DFT results

We ran r2SCAN on In2GeTe (No. 122) and found that its volume per atom is 32.7 A^3/atom. We ran r2SCAN on Cs2Se2S (No. 26) and found that its volume per atom is 37.5 A^3/atom. We ran r2SCAN+rVV10 on KHg2NbMo2Te2Se4 (C2) and found that its volume per atom is 24.2 A^3/atom. We ran r2SCAN on CuNi2Ra2 (No. 164) and found that its volume per atom is 29.5 A^3/atom. We ran r2SCAN on SnAlAuTe4 (No. 82) and found that its volume per atom is 33.2 A^3/atom. We ran r2SCAN on Hg3Sr3Sb4 (No. 220) and found that its volume per atom is 29.9 A^3/atom. When TiCdCu2Se4 (No. 121) is calculated with HSE06, the volume per atom is 23.6 A^3/atom. We ran r2SCAN+rVV10 on Sn2CdO5 (No. 63) and found that its volume per atom is 13.9 A^3/atom. We ran r2SCAN+rVV10 on InBa11Sb2As7 (No. 45) and found that its volume per atom is 34.9 A^3/atom. When AlFe2Si3 (No. 14) is calculated with r2SCAN, the volume per atom is 12.9 A^3/atom. When MgY3O (No. 221) is calculated with r2SCAN, the volume per atom is 22.6 A^3/atom. When ordered Ga0.2Al0.8P (No. 36) is calculated with r2SCAN+rVV10, the volume per atom is 20.4 A^3/atom. When VRu2O6 (No. 136) is calculated with r2SCAN, the volume per atom is 10.2 A^3/atom. When Na3TaNb2O6 (P-6m2) is calculated with r2SCAN, the volume per atom is 10.9 A^3/atom. When Si2B2O7 (No. 31) is calculated with r2SCAN, the volume per atom is 11.2 A^3/atom. When Tb2Al (Pnma) is calculated with r2SCAN, the volume per atom is 26.5 A^3/atom. When Cu3Na3SeS2 (No. 59) is calculated with r2SCAN+rVV10, the volume per atom is 17.0 A^3/atom. When spinel Rh2MgO4 is calculated with r2SCAN+U, the volume per atom is 11.2 A^3/atom. Experiment gives Rh2MgO4 (Fd-3m) a volume of 11.08 Å³/atom (diffraction). When Ru2Ge (Pnma) is calculated with r2SCAN, the volume per atom is 13.8 A^3/atom. When AcBr3 (R-3c) is calculated with r2SCAN, the volume per atom is 41.0 A^3/atom. Measurements on AcBr3 (P63/m) find a volume of 33.06 Å³/atom (diffraction). When Sn2Ge3Te3SeS (R3m) is calculated with r2SCAN+rVV10, the volume per atom is 26.8 A^3/atom. When Li4Be2P2Se (P-3m1) is calculated with HSE06+D3, the volume per atom is 13.5 A^3/atom. When Sr3Ca2Pt4Zn2P6 (P-3m1) is calculated with r2SCAN, the volume per atom is 20.8 A^3/atom. We ran r2SCAN+rVV10 on Dy2Ge6Se9 (R-3m) and found that its volume per atom is 23.8 A^3/atom. When Al2CuNaTe4 (No. 31) is calculated with r2SCAN+rVV10, the volume per atom is 30.2 A^3/atom. When BaPb3O (P4/nmm) is calculated with r2SCAN, the volume per atom is 27.3 A^3/atom. When CoBaN (No. 63) is calculated with r2SCAN, the volume per atom is 21.5 A^3/atom. We ran r2SCAN on TiAlYBaO6 (No. 7) and found that its volume per atom is 11.7 A^3/atom. We ran r2SCAN on Ga2AlN3 (P3m1) and found that its volume per atom is 11.1 A^3/atom. We ran r2SCAN+rVV10 on cuprous phosphate (No. 164) and found that its volume per atom is 11.0 A^3/atom. We ran r2SCAN on RbAsOF2 (No. 19) and found that its volume per atom is 17.7 A^3/atom. We ran HSE06 on BiLiCs2O3 (No. 11) and found that its volume per atom is 25.5 A^3/atom.